With PET-OMat-S (machine-learned potential), we obtain for AlSc2N3 in C2/m a bulk modulus B_0 of 209 GPa.

Calculations on Pd3Au3Al2 in R-3m (on the lattice of Pd3Au3Sn2) with PBE yield an average nearest-neighbour interatomic distance of 2.668 angstrom and a mean Al-site bond distance (CN = 10) of 2.852 angstrom.

With PET-MAD-S 1.6 (machine-learned potential), we obtain for AgInTe2 in P-4m2 (at 0.5 GPa) (remark: without LO-TO splitting) an ω_max(Γ) of 174 cm^-1. When AgInTe2 (I-42d) at ambient pressure is measured, the highest zone-centre phonon is 168 cm⁻¹ (far-infrared reflectivity).

With r²SCAN, we obtain for NiAs-type SnCu an electronic density of states near the Fermi level (within about 0.2 eV) of 0.299 states/eV per atom and a mean Fermi velocity ⟨v_F⟩ of 11.76 10⁵ m/s.